Simulation summary

tetragonal barium molybdate(VI) by DFT (r2SCAN) -> static εr 9.4; vs measured: static permittivity = 9.3 (ceramic, microwave frequency)
Sn₄STe₃ (space group C2/m) by mBEEF (remark: doubtful: it includes the strain energy of another functional's geometry) -> enthalpy of formation -0.22 eV/atom
VSTe (space group P3m1), keeping the SnSTe lattice by HSE12s -> magnetic moment per atom 0.55 μ_B/atom
NaRbS (space group F-43m) by PET-MAD-S 1.6 (machine-learned potential) -> enthalpy of formation -1.14 eV/atom
TaNa₂FrO₄ (space group I-42m) by MS1 -> enthalpy of formation -2.30 eV/atom
InCuBe₂Te₄ (space group I-42m), keeping the Be₂CuGaTe₄ lattice by DFT-PBEsol (remark: doubtful) -> static εr 11.4
Pt5InAl4 (space group P4/mmm) by DFT-PBEsol -> volume 15.0 Å^3/atom
ZrMoS4 (space group R3m) by rVV10 (remark: without LO-TO splitting) -> highest Γ-point phonon frequency 401 cm-1
AlFe₆Ge (space group P4/mmm) by hybrid DFT (HSE06) -> volume 12.9 Å^3/atom
AgScTe₂ (space group P3m1) by DFT-PBEsol -> enthalpy of formation -0.73 eV/atom
CrSi (space group P213) by hybrid DFT (HSE06) -> enthalpy of formation 0.25 eV/atom; vs measured: formation enthalpy = -15 kcal/mol (298 K)
ZrHf₂S₂Se₄ (space group C2/m) by PET-OMat-S+D3(BJ) (machine-learned potential) -> lowest Γ-point phonon frequency excluding acoustic modes (imaginary reported as negative) 56.93 cm-1
ZnCdPt₂ (space group Pmmm), keeping the Pt₂AgZn lattice by DFT-PBEsol -> electronic DOS in a window of about ±0.2 eV centered on the Fermi energy 0.250 states/eV per atom, average Fermi velocity 9.903 10⁵ m/s, directionally averaged bare plasma frequency 7.255 eV, product of resistivity and electron mean free path, averaged over directions 10.62 10⁻¹⁶ Ω m²
alpha-elemental boron, uniaxial strain ∥ [11-20]: +0.75% by DFT (r2SCAN) -> lowest Γ-point phonon frequency excluding acoustic modes (imaginary reported as negative) 486.6 cm-1, relative permittivity εr (electronic contribution, averaged over directions) 9.014, n∞ (orientational average) 3.002; vs measured: unstrained B (beta-rhombohedral, R-3m): electronic permittivity = 8.4 (polycrystal, short-wavelength side of the 21 um absorption band); unstrained B (phase not stated): refractive index = 3.27 (at 650 nm)
Al₄IrNi₂Co (space group Pmmm) by hybrid DFT (HSE06) -> elastic Debye temperature θD 513.8 K
Ga₄InSb₅ (space group R3m) by CHGNet 0.3.0 (machine-learned potential) (remark: without LO-TO splitting) -> highest Γ-point phonon frequency 136 cm-1
InNa₂I₃ (space group Immm) by r2SCAN+SOC -> volume 37.1 Å^3/atom
Mo₂WSe₂Te₄ (space group P3m1), -1% (0001) biaxial strain by optB88-vdW -> calculated band-gap energy 0.52 eV
SnZrSSe₃ (space group P3m1), under 2 GPa by vdW-DF -> calculated band-gap energy 0.46 eV
VSe (space group P63/mmc), +1% uniaxial strain along [0001] by DFT-PBEsol (remark: not the ground state) -> volume 16.6 Å^3/atom; vs measured: unstrained VSe (P63/mmc): volume = 16.59 Å³/atom (diffraction)
Ga₄Ge₄TeS₃ (space group Pm) by rVV10 -> enthalpy of formation -0.38 eV/atom
HfPtNi2 (space group P4/mmm), on the lattice of HfPtPd2 by DFT (LDA) -> magnetic moment per atom 0.00 μ_B/atom
RbB₂NbO₆ (space group R-3) by DFT (r2SCAN) (remark: doubtful) -> electron effective mass m* 1.06 m₀
CsKS2 (space group Imm2) by hybrid DFT (HSE06) -> volume 39.2 Å^3/atom